* CoIr₂Ru₂ (R3m, no. 160), +4.5% uniaxial strain along [0001]: PBEsol mean atomic volume 13.6 Å³/atom
* In3GaTe2Se2 (P3m1): PET-OMAD-S+D3(BJ) (machine-learned potential) mean atomic volume 28.9 Å³/atom
* Ga₂SbBr (R3̄m, no. 166): PBEsol mean atomic volume 24.9 Å³/atom
* ordered Cd₀.₅Zn₀.₅Te (Pmn2₁, no. 31): PBE+D3 mean atomic volume 31.2 Å³/atom
* Cd₄CCl₄ (I4/mmm, no. 139): r²SCAN mean atomic volume 19.4 Å³/atom
* Cu (Fm-3m), +1.6% uniaxial strain along [110]: PBEsol mean atomic volume 11.4 Å³/atom; vs experiment: unstrained Cu (Fm-3m): volume 11.83 Å³/atom (diffraction)
* high quartz (SiO₂), +1.5% uniaxial strain along [1-100]: BKS (force field) mean atomic volume 13.9 Å³/atom; vs experiment: unstrained SiO2 (P6222): volume 13.23 Å³/atom (diffraction)
* Sn₃Zn₂O₈ (C2/m, no. 12), at 3 GPa: rigid-ion Morse (force field) mean atomic volume 12.0 Å³/atom
* BiVSe4 (P-6m2): PBE+D3(BJ) mean atomic volume 23.0 Å³/atom
* Hg2STe (P-4m2): PBEsol (remark: doubtful) mean atomic volume 29.9 Å³/atom
* 2H-CuGaO2 (P63/mmc): MACE-MPA-0 (machine-learned potential) mean atomic volume 11.5 Å³/atom; vs experiment: CuGaO2 (R-3m): volume 11.32 Å³/atom (diffraction)
* ordered Al₀.₂₅Ga₀.₇₅N (P3m1, no. 156): GFN1-xTB (tight binding) mean atomic volume 12.8 Å³/atom
* AlGaCu₂O₄ (P3̄m1, no. 164), +2.4% biaxial strain in the (10-10) plane: PBEsol mean atomic volume 10.7 Å³/atom
* Co₃Ru₃Sc₂C₂ (P4̄m2, no. 115): PET-OMat-S (machine-learned potential) mean atomic volume 12.4 Å³/atom
* Au3Fe (C2/m): PBEsol mean atomic volume 15.8 Å³/atom
* Ge₂Si (Imm2, no. 44), at 4 GPa: GFN1-xTB (tight binding) mean atomic volume 22.4 Å³/atom
* TiSi3O8 (P3m1): PBEsol mean atomic volume 18.7 Å³/atom
* Nb₂CGe MAX phase (P6₃/mmc, no. 194): r²SCAN mean atomic volume 14.4 Å³/atom
* SrCd2As2 (P-3m1): PBEsol mean atomic volume 25.1 Å³/atom
* Si₂C₃ (R3m, no. 160): GFN1-xTB (tight binding) (remark: doubtful: it relaxed to a cell whose proportions differ from the given one's by over 8%) mean atomic volume 10.4 Å³/atom
* PdPtTe₄ (C2/m, no. 12), -1.6% biaxial strain in the (001) plane: PET-MAD-S 1.6 (machine-learned potential) mean atomic volume 25.5 Å³/atom
* Ta₃ZrC₄ (Pmmm, no. 47): PET-OMat-S (machine-learned potential) mean atomic volume 11.6 Å³/atom
* Sn₂Pb₂TeSSe₂ (P4/mmm, no. 123), +1.5% biaxial strain in the (100) plane: PET-OMat-S (machine-learned potential) mean atomic volume 30.2 Å³/atom
* matlockite (PbFCl) (P4/nmm), -1% biaxial strain in the (100) plane: LDA mean atomic volume 18.7 Å³/atom; vs experiment: unstrained PbFCl (P4/nmm): volume 20.40 Å³/atom (diffraction)
* MoWN (I4₁md, no. 109), +1% uniaxial strain along [110]: PBEsol mean atomic volume 11.9 Å³/atom
* PtHfS₄ (P2/m, no. 10), -1% uniaxial strain along [100]: PBE+D3(BJ) mean atomic volume 19.6 Å³/atom
* VCuKN₂ (P4̄m2, no. 115), +2% uniaxial strain along [110]: SevenNet-0 (machine-learned potential) mean atomic volume 15.5 Å³/atom
* face-centered cubic Pb: rev-vdW-DF2 mean atomic volume 33.6 Å³/atom; vs experiment: volume 30.33 Å³/atom (diffraction)
* AlGa₂N₃ (Imm2, no. 44): PBE mean atomic volume 11.4 Å³/atom
* ordered PbS₀.₂Se₀.₈ (Immm, no. 71), +3.6% uniaxial strain along [001]: r²SCAN mean atomic volume 29.3 Å³/atom
* Nb₂HfCN₂ (P3m1, no. 156): PBEsol mean atomic volume 11.0 Å³/atom
* ordered Sn₀.₅Ge₀.₅Se (Pmn2₁, no. 31): r2SCAN+rVV10 mean atomic volume 25.3 Å³/atom